Computed values

GGA-PBEsol run on monoclinic Pb4Te2SeS [Cm] finished: calculated band gap = 0.00 eV
MS2 run on monoclinic ordered W0.75Mo0.25Te2 [Pm] finished: calculated band gap = 0.00 eV
GGA-PBEsol run on Ruddlesden-Popper Sr2ZrO4 (remark: doubtful) finished: conduction-band effective mass = 0.52 m₀
GGA-PBEsol run on WGe2SiO8 [P3m1] finished: wavenumber of the lowest-lying optical phonon at the Brillouin zone centre (negative if imaginary) = -143.6 cm⁻¹
r²SCAN run on cubic NaMn3Co4O12 [Im-3] finished: net magnetization = 0.90 μ_B/atom
GGA-PBEsol run on triclinic Mg4SnGeSi2N8 [P1], +2% uniaxial strain along [001] finished: calculated Eg (direct) = 2.780 eV
SevenNet-0 (machine-learned potential) run on orthorhombic YCuTi2O6 [Pmn2_1] (remark: without LO-TO splitting) finished: top zone-centre optical mode = 688 cm⁻¹
LDA run on rock salt YSe [Fm-3m], +2.4% biaxial strain in the (001) plane finished: mean atomic volume = 23.4 Å^3/atom; vs expt.: unstrained YSe (Fm-3m): volume = 23.19 Å³/atom (diffraction)
GGA-PBE run on 4H-Ag, started as P63/mmc finished: bulk modulus K = 91 GPa; vs expt.: Ag (fcc, Fm-3m): bulk modulus = 100 GPa (commercial purity)
GGA-PBEsol run on InAgO [Cmme], at 6 GPa finished: lattice parameter a = 6.974 Å, b = 8.653 Å, c = 3.236 Å, density = 8.119 g/cc, ⟨dNN⟩ = 2.139 Å, average nearest-neighbor distance at the 2-coordinate Ag site = 2.106 Å
PET-OMat-S (machine-learned potential) run on hexagonal LiC [P6_3/mmc] finished: energy difference ΔE with respect to the Immm phase = 2061 meV atom⁻¹
GGA-PBE run on Ge3C [P3m1] finished: D(E) averaged from about 0.2 eV below to about 0.2 eV above EF = 0.169 states/eV per atom
SevenNet-l3i5 (machine-learned potential) run on BaSrCuO3 [Imm2] finished: mean atomic volume = 16.3 Å^3/atom
GGA-PBEsol run on orthorhombic Rb2Ni3S4 [Fmmm], -2.25% uniaxial strain along [010], other dimensions held (remark: without LO-TO splitting) finished: top zone-centre optical mode = 389 cm⁻¹
HSE06 run on orthorhombic Sc2GaAlN4 [Pmm2] finished: calculated Eg (direct) = 2.980 eV
WC run on cubic GdPt3 [Pm-3m] finished: D(E) averaged from about 0.2 eV below to about 0.2 eV above EF = 0.666 states/eV per atom, Fermi velocity averaged over the Fermi surface = 4.176 10⁵ m/s, spin polarization near EF = -2.70 %, largest atomic spin magnetic moment = 6.935 μB
r²SCAN run on monoclinic SnGe4SeTe4 [Cm], +2% biaxial strain in the (010) plane finished: mean atomic volume = 29.0 Å^3/atom
PBE+D3(BJ) run on monoclinic NbSnSe4 [P2/m] finished: D(E) averaged from about 0.2 eV below to about 0.2 eV above EF = 0.474 states/eV per atom
PBE+U run on orthorhombic Li2Ni2Ge2O7 [Ama2] finished: largest atomic spin magnetic moment = 1.790 μB
PBE+U run on monoclinic KNiV2O7 [P2/c] finished: net magnetization = 0.09 μ_B/atom
r²SCAN run on low cristobalite (SiO2) finished: energy difference ΔE with respect to the I-42d phase = 0.970 meV atom⁻¹
PBEsol+D3 run on In2SeS [P63mc] finished: wavenumber of the lowest-lying optical phonon at the Brillouin zone centre (negative if imaginary) = 23.47 cm⁻¹
r²SCAN run on bcc Pt (remark: doubtful) finished: ΔE vs. FCC = 103.5 meV atom⁻¹
GGA-PBE run on trigonal ordered PtS1.4Se0.6 [P3m1], P3m1 order with 30% unlike pairs (remark: doubtful: it includes the strain energy of another functional's geometry) finished: enthalpy of formation = -0.35 eV per atom